crystal	symmetry	system	experiment	functional	remark	result
PdAuSn4	P4/mmm	Cd substituting for Sn, 12.5% Cd	-	r²SCAN+SOC	-	electronic density of states near the Fermi level (within about 0.4 eV) 0.367 states/eV per atom
Pd4AuSn	C2/m	(100) surface, 16.7 Å film	-	DFT-PBEsol	-	theoretical electronic band gap 0.00 eV
Pd₄Zn₂SnGe	P4/mmm	Ni_Zn (8-fold site), 1-in-8 replacement	-	DFT-HSE06	-	electronic density of states near the Fermi level (within about 0.4 eV) 0.315 states/eV per atom
HfSn₃S₅Se₃	Pm	neutral Se_S (site 5 of 5), 36-atom simulation cell	-	N12-SX	-	theoretical widest band gap in the vicinity of the Fermi level 1.191 eV; theoretical HOMO-LUMO energy gap ΔEHL 1.191 eV
Mg₂SbAsTe₄Br₂	Cm	-	-	DFT-PBEsol	doubtful	electron band mass 0.23 mₑ
ZrTiN₂H₂	P4mm	-	-	DFT-PBEsol	doubtful: two programs disagree under PBEsol	optical constant n at 589 nm 4.077
Cd₂SSe	I4₁/amd	neutral V_Se, 32-atom simulation cell	-	DFT-PBEsol	-	electronic density of states near the Fermi level (within about 0.4 eV) 0.117 states/eV per atom
Mg2Sc3Ni2	-	(110) film, about 11 Å thick (on the ordered crystal's own axes), with Li for the outermost Mg	-	DFT-PBEsol	-	average nearest-neighbor distance 2.610 Å; thickness d from the bottommost to the topmost atom 10.47 Å; separation between a replacement atom and the closest atom in the rest of the thin film 2.613 Å
In₂Au₂Sn₃	I4mm	Ag_In (12-fold site), 1-in-10 replacement	-	WC	doubtful: it includes the strain energy of another functional's geometry	substitution energy E_sub 0.37 eV
BiSb₂GaTe₆	P1	Se_Te (site 2 of 6), 1-in-18 replacement	-	rVV10	doubtful: the cells may differ in a second way, such as a distortion that only some of them made, so their differences needn't come from the stated change	electronic density of states near the Fermi level (within about 0.4 eV) 0.152 states/eV per atom
VIn₂AlO₆	R3	Mn_V, 1-in-4 replacement	-	r²SCAN+rVV10	-	total magnetization of the cell 10 μB; maximum spin magnetic moment on a single atom 4.002 μB
ScVO₃	R3c	-	-	r²SCAN-L	doubtful: it includes the strain energy of another functional's geometry	alloy formation enthalpy from the R3̄c parent compounds V₂O₃ and Sc₂O₃ 19.19 meV per atom
CoTeMoO₆	-	isolated sheet	-	DFT-HSE06	-	VBM depth below vacuum 7.94 eV
CaPtIn₅	P4/mmm	Ge_In (11-fold site), 1-in-20 replacement	-	MACE-MPA-0 (machine-learned potential)	-	substitution energy E_sub 0.33 eV
Pb₄SnSe₂Te₃	I4mm	-	-	HSEsol	-	theoretical smallest valence-to-conduction band gap at the same k-point 0.429 eV
V₆PtAl	Pm3̄	neutral Cᵢ, 32-atom simulation cell	-	DFT-r2SCAN	-	electronic density of states near the Fermi level (within about 0.4 eV) 1.015 states/eV per atom
TaNb₂Co₉	-	(0001)-cut slab, ~12 Å thick, indexed on the ordered crystal's axes, outermost Co replaced by Pt	-	optB86b-vdW	-	electronic density of states near the Fermi level (within about 0.2 eV) 0.848 states/eV per atom; spin polarisation in the vicinity of the Fermi level 1.00 %; maximum spin magnetic moment on a single atom 0.368 μB
SrCuGe	I4₁md	(110) face, 7.6 Å thick layer	-	vdW-DF3-opt1	-	electronic density of states near the Fermi level (within about 0.2 eV) 0.679 states/eV per atom
ScNbO₄	C2/m	(110) face, 11.1 Å thick layer	ScNbO4 (P2/c): optical gap = 4.8 eV (from a fit with excitons, not a Tauc plot, at room temperature, by diffuse reflectance, on a powder)	r²SCAN+D3(BJ)	-	theoretical electronic band gap 3.89 eV
Ti₂N	P3̄1m	(101̄1) face, 12.9 Å thick layer	-	DFT-r2SCAN	-	electronic density of states near the Fermi level (within about 0.2 eV) 0.810 states/eV per atom
Lu₂Sc₂CS₃	Cmmm	-	-	DFT (LDA)	-	electronic density of states near the Fermi level (within about 0.4 eV) 0.310 states/eV per atom
Ta₅W	P4/mmm	(110) face, 4.6 Å thick layer	-	DFT (LDA)	doubtful: it includes the strain energy of another functional's geometry	surface energy per unit area 3.06 J m-2
Zr₄GaSnN₂	P6̄m2	neutral Zr_Ga, relative to the pure elements, supercell of 32 atoms	-	optB88-vdW	doubtful: it includes the strain energy of another functional's geometry	ΔEf 1.70 eV
HfMoO₅	Pm	-	-	DFT-r2SCAN	-	volumetric mass density 6.528 g/cm^3; average nearest-neighbor distance 1.868 Å; a-axis length 6.474 Å; cell parameter along the b axis 3.738 Å; c-axis lattice parameter 7.452 Å; angle β between the conventional lattice vectors a and c 90.17 degrees
Cs2PuO2Cl4	C2/m	(001) surface, 17.7 Å film	-	HSEsol	-	maximum spin magnetic moment on a single atom 1.678 μB
YAgS₂	C2/m	(001) face, 12.2 Å thick layer	-	DFT-PBEsol	-	VBM depth below vacuum 5.36 eV
Ga₃AlP₃As	Pm	-	-	DFT-HSE06	doubtful: it includes the strain energy of another functional's geometry	formation enthalpy -0.54 eV/atom
LaIrRhSb₂	P4/nmm	(100) face, 4.6 Å thick layer	-	DFT-r2SCAN	-	work function 3.70 eV
V₂IrTe₆	C2/m	(100) face, 9.6 Å thick layer	-	DFT-r2SCAN	-	electronic density of states near the Fermi level (within about 0.2 eV) 0.707 states/eV per atom; spin polarisation in the vicinity of the Fermi level 37.28 %; maximum spin magnetic moment on a single atom 2.159 μB
MoPd₆Al	P4/mmm	neutral V_Al, relative to the pure elements, supercell of 32 atoms	-	DFT-PBEsol	-	ΔEf 2.90 eV
CoNi4Cu3	P3m1	-	-	EAM (force field)	-	polycrystalline shear modulus in the Voigt-Reuss-Hill approximation 65.60 GPa; aggregate Young's modulus Y (VRH) 170.4 GPa; C11 261.1 GPa; C12 119.5 GPa; C13 66.32 GPa; C33 250.1 GPa
K2HOBr	P21/m	(010) surface, 4.2 Å film	-	HISS	-	EA 1.32 eV